[PET-OMat-S (machine-learned potential)] orthorhombic barium nickel fluoride (space group Cmc21, No. 36): cell volume per atom = 15.3 Å^3/atom [measured: volume = 14.59 Å³/atom (296 K, diffraction)]
[GGA-PBE] tetragonal potassium tetrachloroplatinate (space group P4/mmm, No. 123): cell volume per atom = 31.0 Å^3/atom [measured: volume = 29.23 Å³/atom (diffraction)]
[EAM (force field)] Ti2TaCu3 (space group P3m1), at 10 GPa: cell volume per atom = 13.9 Å^3/atom
[LDA] rhombohedral lithium gold nitride (Li7Au2N3) (space group R-3m, No. 166): cell volume per atom = 11.2 Å^3/atom
[MACE-MPA-0 (machine-learned potential)] PtPdTe2Se2 (space group Pm): cell volume per atom = 23.5 Å^3/atom
[GGA-PBEsol] galena (PbS) (space group Fm-3m): cell volume per atom = 25.7 Å^3/atom [measured: volume = 26.06 Å³/atom (250 K, diffraction)]
[GGA-PBE] tetragonal V8CO (space group P4/mmm, No. 123), at 6 GPa: cell volume per atom = 12.0 Å^3/atom
[PET-OMAD-S (machine-learned potential)] trigonal ordered In0.5Ga0.5P0.5Sb0.5 (space group P3m1, No. 156): cell volume per atom = 26.8 Å^3/atom
[GGA-PBEsol] rhombohedral CoNi intermetallic (space group R-3m, No. 166): cell volume per atom = 10.4 Å^3/atom
[r²SCAN] rocksalt strontium telluride, under biaxial strain of -1.6% in the (001) plane: cell volume per atom = 36.7 Å^3/atom
[r²SCAN+D3(BJ)] W2Mo2S3Te5 (space group Pm), -1.5% uniaxial strain along [100]: cell volume per atom = 22.8 Å^3/atom
[GGA-PBE] rhombohedral tantalum tungsten carbide (Ta5W2C7) (space group R-3m, No. 166), under uniaxial strain of +2% in the [1-100] direction: cell volume per atom = 11.1 Å^3/atom